Computed values

VSiO₃ (C2/c) by r2SCAN+rVV10 → largest atomic magnetic moment 2.19 Bohr magnetons, Js 0.00 T, energy gain of the FM state over the most stable alternative spin configuration -203 meV per magnetic atom
FeSb₂O₆ (P4₂/mnm) by HSE06 hybrid DFT → largest atomic magnetic moment 3.48 Bohr magnetons, Js 0.00 T, energy gain of the FM state over the most stable alternative spin configuration -3 meV per magnetic atom
Tm₃GeC (Cmcm) by r2SCAN meta-GGA (remark: 4f moments left out; the magnetic order is undecided) → largest atomic magnetic moment 0.12 Bohr magnetons, Js 0.13 T, absolute value of the spin polarization at EF 19 %
Y₂ZnTe (Cmcm) by r2SCAN meta-GGA (remark: the magnetic order is undecided) → largest atomic magnetic moment 0.10 Bohr magnetons, Js 0.05 T, absolute value of the spin polarization at EF 15 %, energy gain of the FM state over the most stable alternative spin configuration 2 meV per magnetic atom
Y₆SbP₄ (Cmcm) by r2SCAN+rVV10 (remark: the magnetic order is undecided) → largest atomic magnetic moment 0.07 Bohr magnetons, Js 0.03 T, absolute value of the spin polarization at EF 19 %
Sc5Sn3 (P63/mcm) by r2SCAN meta-GGA (remark: the magnetic order is undecided) → largest atomic magnetic moment 0.04 Bohr magnetons, Js 0.02 T, absolute value of the spin polarization at EF 1 %, energy gain of the FM state over the most stable alternative spin configuration 0.0 meV per magnetic atom
ThCr2Si2 (I4/mmm) by r2SCAN meta-GGA → largest atomic magnetic moment 3.01 Bohr magnetons, Js 0.00 T, absolute value of the spin polarization at EF 0.00 %, energy gain of the FM state over the most stable alternative spin configuration -333 meV per magnetic atom [experiment: ordered moment = 1.2 μB (for Cr, give or take 0.15, at 1.5 K, by neutron diffraction, on a powder)]
K2MnSe2 (Ibam) by r2SCAN+rVV10 → largest atomic magnetic moment 4.16 Bohr magnetons, Js 0.00 T, energy gain of the FM state over the most stable alternative spin configuration -170 meV per magnetic atom
Co₃Al₂B₂ (P2/m) by r2SCAN meta-GGA → largest atomic magnetic moment 0.77 Bohr magnetons, Js 0.35 T, absolute value of the spin polarization at EF 9 %, energy gain of the FM state over the most stable alternative spin configuration 4 meV per magnetic atom
TiNi4P2 (P42/mnm) by r2SCAN meta-GGA → largest atomic magnetic moment 0.29 Bohr magnetons, Js 0.10 T, absolute value of the spin polarization at EF 0.00 %, energy gain of the FM state over the most stable alternative spin configuration 6 meV per magnetic atom
CaLa₄N₄ (I4/m) by r2SCAN meta-GGA (remark: the magnetic order is undecided) → largest atomic magnetic moment 0.05 Bohr magnetons, Js 0.06 T, absolute value of the spin polarization at EF 4 %
CaCu₃Fe₂Sb₂O₁₂ (Pn3̄) by r2SCAN+U → largest atomic magnetic moment 4.02 Bohr magnetons, Js 0.39 T, energy gain of the FM state over the most stable alternative spin configuration -42 meV per magnetic atom